Simulation summary

With PET-OMat-S (machine-learned potential), we obtain for rock-salt SrO ((001) plane strained biaxially by -3%) a V/N of 16.9 Å3/atom. When unstrained SrO (Fm-3m) is measured, the volume is 14.99 Å³/atom (diffraction).
With PBE0@PBE, we obtain for dolomite-type CdMgC2O6 (R-3) a theoretical lowest direct band-gap energy E_dir of 7.257 eV.
Calculations on Al2BP3 (I-4m2) (uniaxial strain ε = -0.5% along [100]) with DFT-PBEsol yield a CBM effective mass of 0.33 m₀.
Calculations on 2H-NbLiS2 (under an applied pressure of 6 GPa) with PET-OMat-S (machine-learned potential) yield an average κL at 300 K of 15.52 W/(m·K), a basal-plane (⊥ c) lattice thermal conductivity at T = 300 K of 19.76 W/(m·K), a lattice thermal conductivity κL along c at 300 K of 7.045 W/(m·K) and an isotopically pure lattice thermal conductivity κ_pure at 300 K, averaged over x, y and z of 15.84 W/(m·K).
Calculations on SrSi (Cmcm) (on the lattice of BaSi) with optB88-vdW yield a D(E) averaged from about 0.2 eV below to about 0.2 eV above EF of 0.373 states/eV per atom.
With PET-OMat-S (machine-learned potential), we obtain for Al5MoAgTi (P4/mmm) (remark: without LO-TO splitting) a top zone-centre optical mode of 315 cm-1.
With DFT-PBEsol, we obtain for AlTi (I4_1/amd) an average electron speed at the Fermi level of 2.921 10⁵ m/s, a shear modulus (VRH average) of 55.19 GPa, a polycrystalline Young's modulus (Hill) of 143.2 GPa, a single-crystal elastic constant C11 of 163.0 GPa, a single-crystal elastic constant C12 of 146.4 GPa and a single-crystal elastic constant C13 of 52.74 GPa. As measured, AlTi (P4/mmm) has a Young's modulus of 176 GPa (polycrystal, 298 K, stoichiometric binary). As measured, AlTi (γ, P4/mmm) has a shear modulus of 75.7 GPa (298 K).
Calculations on YPS4 (I-4) with DFT-PBEsol yield an E_form of -0.93 eV atom⁻¹.
Calculations on monoclinic HfO2 with PET-OMAD-S (machine-learned potential) yield a shear modulus (VRH average) of 99.71 GPa, a polycrystalline Young's modulus (Hill) of 255.2 GPa, a Voigt-Reuss-Hill Poisson ratio ν_VRH of 0.280, a speed of sound (longitudinal, polycrystalline) of 5.628 km/s, a polycrystalline shear wave velocity of 3.113 km/s and a Debye temperature (elastic) of 459.9 K. Experimentally, it has a shear modulus of 109.2 GPa (powder, sonic resonance at room temperature), a Young's modulus of 240 GPa (monoclinic, 298 K) and a Debye temperature of 484 K (polycrystal, from elastic constants, from sonic-resonance elastic moduli). Experimentally, HfO2 (phase not stated) has a Poisson's ratio of 0.25 (bulk value).
With DFT-r2SCAN, we obtain for NaSbF6 (Fm-3m) a cell parameter a of 8.274 Å, a density ρ of 3.034 g/cm^3, an average distance from each atom to its closest neighbor of 1.936 Å, a d_min(Sb–first shell) of 1.892 Å and a longest Sb bond length in the first coordination shell of 1.892 Å. Experimentally, NaSbF6 (Fm-3m) has a = 8.184 Å (NaSbF6 type, cubic).
With PET-OMat-S (machine-learned potential), we obtain for CuLi3 (Pm-3m) a speed of sound (longitudinal, polycrystalline) of 3.601 km/s, a polycrystalline shear wave velocity of 1.750 km/s and a Debye temperature (elastic) of 237.1 K.
Calculations on GaSrSiH (P3m1) ((0001) plane strained biaxially by +1%) with DFT-PBE yield a harmonic mean of the directional hole effective masses of 0.487 m₀, a strain energy per atom of 1.572 meV per atom and an average in-plane stress (σxx + σyy)/2 (tensile > 0) of 1.526 GPa.
With DFT-PBEsol, we obtain for LuBSe3 (R-3c) an E_form of -0.80 eV atom⁻¹.
Calculations on LiLaSi3 (I4mm) (cell parameters taken from LaRhSi3) with DFT-r2SCAN yield a bulk resistivity × MFP, c direction of 58.63 10⁻¹⁶ Ω m².
Calculations on TaSi3C4 (P3m1) with DFT-PBE yield a D(E) averaged from about 0.2 eV below to about 0.2 eV above EF of 0.297 states/eV per atom.
Calculations on hexagonal graphite (C) ((0001) plane strained biaxially by +0.5%) with rev-vdW-DF2 yield a strain along the (0001) plane normal of 0.070 %.